r²SCAN+rVV10, averaged at 300 K gives triclinic GeAs2O7 (P1, #1) a mean hole mass of 6.35 mₑ. r²SCAN predicts that Ca2YHf3Sb6 (C2/m) has a shear modulus of 42 GPa and a Young's modulus of 104 GPa. r²SCAN predicts that orthorhombic InBaI3 (Pnma, #62) has an energy above competing phases of 25 meV/atom. r²SCAN gives an AlB2-type vanadium diboride(11-22) slab a surface energy of 2.36 J/m2. r²SCAN gives YIn2(BO3)3 (P-3c1) an energy of formation of -2.64 eV/atom. r²SCAN gives NiRhGa2 (Fm-3m) a net moment of 0.00 μB/atom. r²SCAN+rVV10 predicts that orthorhombic MgLu4Cs2Te8 (Pmma, #51) has a volume of 34.1 Å³/atom. r²SCAN+rVV10 gives cubic BiSrTlTeO6 (F-43m, #216) a density of 8.05 g/cm³ and a cohesive energy of 4.24 eV/atom. GW (G0W0@r²SCAN) gives Mg11Hg4SnTe16 (I-42m) (start: r²SCAN) a calculated band gap of 1.27 eV. r²SCAN predicts that Ta3CdP2S2 (P63/mmc) has a volume of 18.3 Å³/atom. HSE predicts that tetragonal Be2ZnCdTe4 (I-4, #82) has a calculated band gap of 2.79 eV. r²SCAN gives cubic Ir7W (Fm-3m, #225) a shear modulus of 243 GPa and a Young's modulus of 600 GPa. When VMoC (hexagonal) is measured, the band gap is 0 eV (a metal, no gap). r²SCAN predicts that VMoC (Pnma) has a calculated band gap of 0.00 eV. r²SCAN+rVV10 gives orthorhombic InLiF4 (Pbcn, #60) an energy of formation of -2.98 eV/atom. r²SCAN+U predicts that orthorhombic Cu2BaO4 (Imma, #74) has a density of 4.97 g/cm³ and an energy above competing phases of 44 meV/atom. r²SCAN predicts that orthorhombic PaGe2 (Fddd, #70) has an energy of formation of -0.25 eV/atom. r²SCAN predicts that orthorhombic Mg3B4 (Immm, #71) has a density of 2.50 g/cm³, an energy above competing phases of 97 meV/atom, a cohesive energy of 4.33 eV/atom and a states at Fermi level of 0.16 per eV per atom. Experiment gives MnScSi (Fe2P type, P-62m) a density of 4.44 g/cm³ (X-ray density, X-ray diffraction). r²SCAN predicts that orthorhombic MnScSi (Pnma, #62) has a density of 4.28 g/cm³, an energy above competing phases of -35 meV/atom, a cohesive energy of 4.65 eV/atom and a states at Fermi level of 0.61 per eV per atom. When NiK3O2 (P41212) is measured, the volume is 21.34 Å³/atom (diffraction). r²SCAN predicts that alpha-NiK3O2 has a volume of 20.8 Å³/atom. r²SCAN+rVV10 predicts that triclinic MnSn4O24P5 (P1, #1) has a density of 3.84 g/cm³, an energy above competing phases of 76 meV/atom and a cohesive energy of 5.09 eV/atom. r²SCAN gives trigonal BeIr3Si2 (P-3m1, #164) a calculated band gap of 0.00 eV. r²SCAN predicts that monoclinic CaTe2O5 (P2_1/c, #14) has a bulk modulus of 32 GPa. HSE06, as a correction to r²SCAN+rVV10 predicts that a tetragonal CrSrF4(100) slab (I4/mcm, #140) (against: Si) has an ionisation energy by HSE06 of 6.19 eV and an electron affinity by HSE06 of 1.85 eV. HSE06+D3 gives monoclinic Cd6S6HCl (P2_1/m, #11) a net moment of 0.00 μB/atom. r²SCAN+D3 predicts that orthorhombic Sr6C (Pnma, #62) has a shear modulus of 8 GPa and a Young's modulus of 21 GPa. r²SCAN+rVV10 predicts that BiGeTe3 (Cmc21) has a volume of 34.4 Å³/atom. LDA gives a He_{i} center in orthorhombic Rh3ScGe2 (Imma, #74) a binding energy of one added He atom of -1.02 eV, a volume that one added He atom takes up of 2.1 Å³ and a change of the cell's net moment with one He atom added of 0.00 μB. HSE predicts that Mn2As2O7 (P21/c) has a calculated least direct gap of 2.96 eV. r²SCAN gives an orthorhombic molybdenum dioxide(101) slab (Pnma, #62) an adsorption energy of whole H2 in r2SCAN of -0.38 eV. r²SCAN predicts that monoclinic Na2Ba4O10 (C2/m, #12) has a hole self-trapping energy of 1.08 eV and a depth of the self-trapped hole's level of 2.54 eV. Measurements on Rh2(SO4)3 (R-3) find a density of 3.94 g/cm³. r²SCAN predicts that rhombohedral rhodium(III) sulfate (R-3, #148) has a density of 3.88 g/cm³, an energy above competing phases of -114 meV/atom and a cohesive energy of 4.36 eV/atom. GW (G0W0@r²SCAN) gives monoclinic AlMg3Te4 (P2/m, #10) (start: r²SCAN) a calculated band gap of 2.96 eV.